First-principles data

Crystal & Space group & Case & observed & Theory & Result \\
\hline
BaZnSiGe2 & No. 107 & - & - & r2SCAN & phonon contribution to the basal-plane electrical resistivity at 300 K 12.50 μΩ·cm; ρc (phonon-limited, 300 K) 135.2 μΩ·cm; electron-phonon interaction constant lambda 0.543; electron mean free path at 300 K 8.362 nm \\
Hf3In & No. 223 & - & - & LDA & enthalpy of formation -0.18 eV/atom \\
NaLi2Au3C6 & No. 155 & - & - & PBEsol & average volume per atom 17.3 Å³ per atom \\
Fr2MnI5Cl & No. 107 & - & - & PBEsol & Voigt–Reuss–Hill shear modulus 5.38 GPa; E_VRH 13.70 GPa; highest Γ-point phonon frequency of the simulation cell 311.7 cm^-1; maximum site-projected spin moment 3.047 μ_B; E_mix (ref. Fr2MnCl6 and Fr2MnI6, both Fm-3m) 6.732 meV atom⁻¹; isotropic Poisson ratio (VRH) 0.273 \\
KZnSb & No. 129 & - & - & PBEsol & enthalpy of formation -0.34 eV/atom \\
inverse perovskite Sr3PbO & - & biaxially strained by +1% in the (110) plane & unstrained Sr3PbO (Pm-3m): volume = 27.32 Å³/atom (diffraction) & r2SCAN+rVV10 & average volume per atom 27.6 Å³ per atom \\
ScAgGa & No. 187 & - & - & BLYP & calculated band gap Eg 0.00 eV \\
BaSrS2O8 & No. 148 & P = 5 GPa & - & PET-MAD-S 1.6+D3(BJ) (machine-learned potential) & lowest ω_opt(Γ) (< 0 if imaginary) 23.18 cm^-1 \\